DFT results

formula	symmetry	system	lab value	functional	remark	result
TiSnSe2Te2	P2/m	-	-	HSE06+D3(BJ)	-	formation energy from the elements -0.61 eV per atom
ordered Sr1.5Ca1.5Zn	Pmm2	-	-	DFT (r2SCAN)	-	formation energy from the elements -0.09 eV per atom
ZrPd2Co	P4/mmm	-	-	DFT (PBEsol)	-	ρ 10.30 g/cm3; average distance from each atom to its closest neighbor 2.723 Å; a 3.851 Å; lattice constant c 3.948 Å; mean distance between the zirconium site and the 12 closest atoms 2.746 Å
Gd2Rh3Al	R-3m	-	-	MACE-MPA-0 (machine-learned potential)	-	lowest optical phonon frequency at Γ (imaginary shown as negative) 77.15 cm⁻¹
Cs2AgAuS2	Ama2	-	-	DFT (PBEsol)	-	G_VRH 18.66 GPa; E_VRH 48.21 GPa; highest zone-center phonon frequency of the computed cell 288.1 cm⁻¹; ΔE relative to the P-6m2 ordered structure (0% unlike pairs) 4.011 meV/atom; Hill-averaged Poisson ratio 0.292; polycrystalline P-wave velocity 3.186 km/s
Ag2MnSiS4	I-42m	spins parallel	-	hybrid DFT (HSE06)	-	calculated E_gap 2.43 eV
Co2Pd2SbAs	P4mm	-	-	vdW-DF-cx	doubtful: it includes the strain energy of another functional's geometry	formation energy from the elements -0.20 eV per atom
Ca2NiSi3	P-62m	-	-	DFT (PBEsol)	-	formation energy from the elements -0.54 eV per atom
Hf5S2Se4Te4	P3m1	-	-	rev-vdW-DF2	-	formation energy from the elements -1.20 eV per atom
C11H20N2O3	P1	-	-	vdW-DF	doubtful: it includes the strain energy of another functional's geometry	formation energy from the elements -0.35 eV per atom
silica (SiO2)	Cc	-	volume 14.74 Å³/atom (diffraction)	Tersoff (force field)	-	V/N 15.8 Å³/atom
Li5HF4	R-3m	+3% biaxial strain in the (0001) plane	-	DFT (LDA)	-	effective mass of electrons 0.75 m₀